hcp Ru in #194, -3.6% biaxial strain parallel to (11-20), zero out-of-plane strain
functional: EAM (force field)
remark: without LO-TO splitting
highest zone-center phonon frequency: 286 cm-1

rhombohedral lithium bismuth vanadium oxide Li2BiVO6 in #146
functional: PET-MAD-S 1.6+D3(BJ) (machine-learned potential)
remark: without LO-TO splitting
highest zone-center phonon frequency: 780 cm-1

cubic Co-Al compound CoAl in #198
functional: PBE
remark: without LO-TO splitting
highest zone-center phonon frequency: 403 cm-1

tetragonal Cd4CF4 in #139
functional: SevenNet-l3i5 (machine-learned potential)
remark: without LO-TO splitting
highest zone-center phonon frequency: 427 cm-1

C in Fd-3m
functional: r2SCAN
remark: without LO-TO splitting
highest zone-center phonon frequency: 1325 cm-1
measured: highest zone-centre phonon = 1332 cm⁻¹ (diamond, single crystal, T2g, Raman)

tetragonal Rh-Pt-Al compound RhPtAl2 in #123
functional: PBEsol
remark: without LO-TO splitting
highest zone-center phonon frequency: 394 cm-1

wurtzite AlN in P63mc, +1% uniaxial strain along [11-20]
functional: LDA
remark: without LO-TO splitting
highest zone-center phonon frequency: 730 cm-1
measured: AlN (F-43m): highest zone-centre phonon = 646 cm⁻¹ (film, infrared spectroscopic ellipsometry)

orthorhombic ordered Ta0.5Nb0.5P in #44
functional: PBEsol
remark: without LO-TO splitting
highest zone-center phonon frequency: 400 cm-1

CuAu-ordered InAgSe2, +3% (110) biaxial strain
functional: r²SCAN+rVV10
remark: without LO-TO splitting
highest zone-center phonon frequency: 214 cm-1
measured: unstrained InAgSe2 (I-42d): highest zone-centre phonon = 219 cm⁻¹ (single crystal, polarised far-infrared reflectivity at room temperature)

Na2NdBiSb in P4/nmm
functional: PET-OMat-S (machine-learned potential)
remark: without LO-TO splitting
highest zone-center phonon frequency: 287 cm-1

orthorhombic ordered Cd0.5Zn0.5Te in #31
functional: PBE
remark: without LO-TO splitting
highest zone-center phonon frequency: 166 cm-1

CaSeO4 in Cmcm, on the lattice of CaSO4
functional: PBEsol
remark: without LO-TO splitting
highest zone-center phonon frequency: 918 cm-1